Calculated properties

HSE predicts that InS6Sc3 (space group #146) has a computed direct gap E_g,dir of 2.868 eV and a hole eff. mass (directional harmonic avg.) of 0.507 m_0.

HSE06+D3(BJ) predicts that SSe2TeZr2 (space group #6) (+2.4% uniaxial strain parallel to [001]) has a volume of 25.0 Å³/atom.

SevenNet-l3i5+D3(BJ) (machine-learned potential) predicts that Hg2Mg2Se3Te (space group #156) (biaxially strained by +1% in the (0001) plane) has a volume of 29.7 Å³/atom.

r²SCAN predicts that Al2As6BGa3 (space group #156) (biaxially strained by +1.6% in the (0001) plane) has an elastic strain energy of 5.836 meV/atom and a mean in-plane stress (negative in compression) of 2.668 GPa.

PET-MAD-S 1.6 (machine-learned potential) predicts that YRh2Al2 (space group Fmmm) has a volume of 17.7 Å³/atom.

r²SCAN predicts that BaSrGe2O6 (space group Fm-3m) has a volume of 11.5 Å³/atom.

GGA-PBEsol gives Ba2PbS3 (space group #164) a conduction-band effective mass of 0.34 m_0.

Experiment gives BaZrO3 (cubic perovskite, Pm-3m) a highest zone-centre phonon of 516 cm⁻¹ (single crystal, infrared reflectivity with Kramers-Kronig analysis). r2SCAN+D3(BJ)-ATM gives BaZrO3 (space group R-3) (remark: without LO-TO splitting) a maximum zone-center phonon frequency (no LO-TO splitting) of 654 cm^-1.